Task: estimate the PBE+D3 result for cubic cadmium fluoride.
Answer: sound velocity, longitudinal 4.71 km/s, v$_T$ 2.16 km/s and θ$_{Debye}$ 297 K
Experiment gives it a longitudinal speed of sound of 4.829 km/s (fluorite, 295 K, Hill average of single-crystal constants, ultrasonic pulse), a transverse speed of sound of 2.274 km/s (fluorite, 295 K, Hill average of single-crystal constants, ultrasonic pulse) and a Debye temperature of 337 K (fluorite, from elastic constants).

Task: estimate the B3LYP result for hcp Sc in P63/mmc.
Answer: compression modulus 58 GPa
In experiments on Sc (P63/mmc), the bulk modulus is 58.4 GPa (hcp, 298 K).

Q: What does QSGW give for Na$_3$Sn$_2$ClF$_6$ in R$\bar{3}$c (structure from r2SCAN relaxation)?
A: The theoretical E$_g$ (direct) is 7.14 eV.

Task: estimate the MS2 result for siderite (iron carbonate) in R$\bar{3}$c.
Answer: cell length a 4.515 Å and unit-cell edge length c 14.126 Å
Measurements on FeCO3 (R-3c) find a = 4.692, c = 15.38 Å (siderite, single crystal, X-ray diffraction).

Q: What does vdW-DF2 give for L12 ZrRh$_3$ in Pm$\bar{3}$m?
A: The shear modulus of a randomly oriented polycrystal is 87.1 GPa, the tensile modulus (isotropic) is 224 GPa, the orientation-averaged Poisson's ratio is 0.283, the C11 is 256 GPa, the C12 is 130 GPa and the C13 is 130 GPa.

Q: What does PBE0 give for columbite manganese niobate?
A: The optical permittivity ε$_{opt}$ is 4.70.

Task: estimate the HSEsol result for chalcopyrite CuAlSe2 in I-42d.
Answer: theoretical E$_g$ (direct) 2.29 eV
Experiment gives CuAlSe2 (I-42d) a band gap of 2.67 eV (chalcopyrite, 298 K).

Q: What does revPBE+D3 give for GaMo$_4$S$_8$ in F$\bar{4}$3m?
A: The net magnetization is 0.1 μ_B/atom.

Task: estimate the HSE06 hybrid DFT result for pyrochlore yttrium dititanate in Fd$\bar{3}$m.
Answer: shear modulus of a randomly oriented polycrystal 113 GPa, tensile modulus (isotropic) 287 GPa, orientation-averaged Poisson's ratio 0.269, C11 371 GPa, C12 125 GPa and C13 125 GPa
In experiments on it, the C11 is 329.5 GPa (single crystal, resonant ultrasound spectroscopy).

Q: What does RPBE give for 1T-tin disulfide (remark: it relaxed far from the starting structure; without LO-TO splitting)?
A: The highest-frequency Γ mode without LO–TO splitting is 330 cm-1.
Experimentally, it has a highest zone-centre phonon of 339 cm⁻¹ (single crystal, room-temperature far-infrared reflectivity).

Q: What does optB88-vdW give for Heusler Ni2NbGa in Fm-3m?
A: The mean atomic volume is 13 Å3/atom.

Task: estimate the optB86b-vdW result for zincblende aluminum phosphide in F$\bar{4}$3m.
Answer: cell length a 5.490 Å
In the lab, it shows a = 5.463 Å.

Q: What does AM05 give for gamma′-tetrairon nitride in Pm$\bar{3}$m?
A: The spin magnetic moment μ$_S$ on the iron atom is 2.98 Bohr magnetons.
Measurements on it find an ordered moment of 2.01 μB (γ' antiperovskite, for Fe, face-centre site Fe II).

Q: What does r²SCANh give for melilite-type Sr$_2$CdGe$_2$OS$_6$?
A: The cell length a is 9.650 Å and the unit-cell edge length c is 6.238 Å.
In experiments on it, a = 9.573 Å (tetragonal).

Q: What does optB86b-vdW give for rocksalt manganese(II) oxide?
A: The E$_{form}$ is -1.4 eV per atom.
Measurements on it find a formation enthalpy of -403.8 kJ/mol (298 K).

Q: What does AM05 give for CaWO4 in I41/a?
A: The cell length a is 5.246 Å and the unit-cell edge length c is 11.333 Å.
Measurements on it find a = 5.243, c = 11.376 Å (scheelite, single crystal, single-crystal X-ray diffraction).

Task: estimate the r²SCAN+D3 result for Ag$_6$Mo$_{10}$O$_{33}$ in P$\bar{1}$.
Answer: mean atomic volume 13 Å3/atom
When it is measured, the volume is 13.71 Å³/atom (diffraction).

Q: What does BLYP give for akimotoite (magnesium metasilicate)?
A: The compression modulus is 181 GPa.
As measured, it has a bulk modulus of 212 GPa (ilmenite, adiabatic).

Q: What does optB86b-vdW give for AlTi$_4$N$_3$ in P6$_3$/mmc?
A: The C33 is 376 GPa, the C44 is 164 GPa and the C66 is 156 GPa.

Task: estimate the DFT-LDA result for mcconnellite (cuprous chromite) (remark: in its own antiferromagnetic order).
Answer: net magnetization 0.0 μ_B/atom

Q: What does optB88-vdW give for hexagonal Ce$_3$Al?
A: The cell length a is 6.744 Å and the unit-cell edge length c is 5.256 Å.
When Ce3Al (P63/mmc) is measured, a = 7.04, c = 5.451 Å (α, hexagonal).

Q: What does rev-vdW-DF2 give for Bi$_7$O$_5$F$_{11}$ in C2?
A: The mean atomic volume is 15 Å3/atom.
Measurements on it find a volume of 14.85 Å³/atom (293 K, diffraction).

Q: What does r²SCAN+U, at 300 K with vibrations give for gadolinium orthoferrite perovskite?
A: The mean atomic volume is 12 Å3/atom.
In the lab, it shows a volume of 11.50 Å³/atom (diffraction).

Task: estimate the revPBE+D3 result for cryolite-type potassium hexafluoroyttrate in P2$_1$/c.
Answer: mean atomic volume 19 Å3/atom

Q: What does vdW-DF3-opt2 give for lacunar spinel GaV$_4$S$_8$ in F$\bar{4}$3m?
A: The E$_{form}$ is -1.0 eV per atom.

Q: What does rVV10 give for thorium sesquisulfide (Th$_2$S$_3$) in Pnma?
A: The mean atomic volume is 24 Å3/atom.
As measured, it has a volume of 23.61 Å³/atom (diffraction).

Task: estimate the LAK result for LaRh in Cmcm.
Answer: cell length a 4.062 Å, unit-cell edge length b 11.722 Å and unit-cell edge length c 4.269 Å

Q: What does RPBE give for weissbergite (thallium antimony sulfide) in P$\bar{1}$?
A: The mean atomic volume is 39 Å3/atom.
In the lab, TlSbS2 (P-1) shows a volume of 26.66 Å³/atom (diffraction).

Task: estimate the B3LYP result for Al2W3O12 in Pbcn.
Answer: compression modulus 75 GPa

Q: What does PBE+D3 give for orthorhombic calcium zirconate?
A: The theoretical E$_{gap}$ is 4.0 eV.

Q: What does RPBE give for iron phosphorus trisulfide (FePS$_3$) in C2/m (remark: in its own antiferromagnetic order)?
A: The net magnetization is 0.0 μ_B/atom.

Task: estimate the rev-vdW-DF2 result for CaCu5-type lanthanum pentanickel.
Answer: mean atomic volume 14 Å3/atom
Experiment gives LaNi5 (P6/mmm) a volume of 14.46 Å³/atom (diffraction).